{"compound": "4H-SnS2", "space_group": "P63mc", "method": "LDA", "mean atomic volume [Å³/atom]": 21.5}
{"compound": "HfWSi4", "space_group": "No. 38", "method": "PBE", "mean atomic volume [Å³/atom]": 15.2}
{"compound": "calcium fluoride", "space_group": "No. 225", "system": "biaxially strained by -1% in the (111) plane", "expt.": "unstrained CaF2 (Fm-3m): volume 13.59 Å³/atom (298 K, diffraction)", "method": "PBE", "mean atomic volume [Å³/atom]": 14.0}
{"compound": "Sc2AlN3", "space_group": "Immm", "method": "PBEsol", "mean atomic volume [Å³/atom]": 10.3}
{"compound": "Li4Au2GaPb", "space_group": "No. 160", "method": "MACE-MPA-0 (machine-learned potential)", "mean atomic volume [Å³/atom]": 17.0}
{"compound": "Y3TiO6", "space_group": "No. 189", "method": "r2SCAN", "mean atomic volume [Å³/atom]": 17.1}
{"compound": "GeSi3C4", "space_group": "R3m", "method": "PBEsol", "mean atomic volume [Å³/atom]": 10.9}
{"compound": "NbMoS4", "space_group": "No. 187", "method": "GFN1-xTB (tight binding)", "mean atomic volume [Å³/atom]": 17.0}
{"compound": "thallium tetrafluoroaluminate", "space_group": "No. 140", "expt.": "volume 14.11 Å³/atom (diffraction)", "method": "PBEsol", "mean atomic volume [Å³/atom]": 13.7}
{"compound": "Co3Pd", "space_group": "No. 12", "method": "MACE-MPA-0 (machine-learned potential)", "mean atomic volume [Å³/atom]": 12.2}
{"compound": "AlGaZnO4", "space_group": "R3m", "method": "PET-OMat-S (machine-learned potential)", "mean atomic volume [Å³/atom]": 10.7}
{"compound": "NiCu2", "space_group": "No. 139", "system": "biaxially strained by +1.6% in the (001) plane", "method": "LDA", "mean atomic volume [Å³/atom]": 10.6}
{"compound": "TiIr3O8", "space_group": "No. 12", "method": "vdW-DF", "mean atomic volume [Å³/atom]": 11.2}
{"compound": "fluorite-type PtSn2", "space_group": "No. 225", "expt.": "volume 22.25 Å³/atom (diffraction)", "method": "PET-OMAD-S (machine-learned potential)", "mean atomic volume [Å³/atom]": 22.4}
{"compound": "Ge3Si3N8", "space_group": "No. 146", "system": "biaxially strained by +2% in the (10-10) plane", "method": "PBEsol", "mean atomic volume [Å³/atom]": 10.7}
{"compound": "In2Ga2Se3Te", "space_group": "No. 156", "method": "PBE+D4", "mean atomic volume [Å³/atom]": 28.1}
{"compound": "PbMgSSe", "space_group": "No. 160", "method": "PW91", "mean atomic volume [Å³/atom]": 28.1}
{"compound": "Mg2GeSnO6", "space_group": "No. 9", "method": "r2SCAN", "mean atomic volume [Å³/atom]": 12.7}
{"compound": "Zn2WGeO6", "space_group": "R3", "method": "PBE", "mean atomic volume [Å³/atom]": 12.5}
{"compound": "Sn4S5Se3", "space_group": "No. 156", "system": "biaxially strained by +2.4% in the (0001) plane", "method": "MACE-MPA-0+D3(BJ) (machine-learned potential)", "mean atomic volume [Å³/atom]": 24.3}
{"compound": "γ-TiCu", "system": "-1.5% [110] uniaxial strain", "expt.": "unstrained TiCu (P4/nmm): volume 14.22 Å³/atom (diffraction)", "method": "PBEsol", "mean atomic volume [Å³/atom]": 13.7}
{"compound": "Zr2FeSe2S2", "space_group": "No. 8", "system": "biaxially strained by -1% in the (001) plane", "method": "SevenNet-l3i5+D3(BJ) (machine-learned potential)", "mean atomic volume [Å³/atom]": 19.6}
{"compound": "Cu6SeTe5", "space_group": "Cm", "method": "AM05", "mean atomic volume [Å³/atom]": 23.4}
{"compound": "MgCdZn2O4", "space_group": "No. 8", "system": "-3% [010] uniaxial strain", "method": "PW91", "mean atomic volume [Å³/atom]": 13.3}
{"compound": "NaLiHg", "space_group": "P-6m2", "method": "PBE", "mean atomic volume [Å³/atom]": 23.7}
{"compound": "PdNiIn3", "space_group": "No. 156", "system": "-0.75% [11-20] uniaxial strain", "method": "PBE", "mean atomic volume [Å³/atom]": 19.7}
{"compound": "SrCaZr2O6", "space_group": "No. 65", "method": "rigid-ion Morse (force field)", "mean atomic volume [Å³/atom]": 13.7}
{"compound": "t-hafnia", "system": "biaxially strained by +1% in the (001) plane", "expt.": "unstrained HfO2 (P21/c): volume 11.53 Å³/atom (diffraction)", "method": "PBEsol", "mean atomic volume [Å³/atom]": 11.0}
{"compound": "L10 NiCu", "space_group": "P4/mmm", "system": "+0.5% uniaxial strain along [110]", "method": "PBEsol", "mean atomic volume [Å³/atom]": 10.8}
{"compound": "hexagonal tungsten(VI) oxide", "space_group": "No. 191", "expt.": "volume 14.99 Å³/atom (diffraction)", "method": "PBE", "mean atomic volume [Å³/atom]": 15.4}
{"compound": "Mg2ZnO3", "space_group": "No. 164", "method": "PET-OMat-S (machine-learned potential)", "mean atomic volume [Å³/atom]": 9.8}
{"compound": "HfZr3O8", "space_group": "No. 38", "method": "PBEsol", "mean atomic volume [Å³/atom]": 11.0}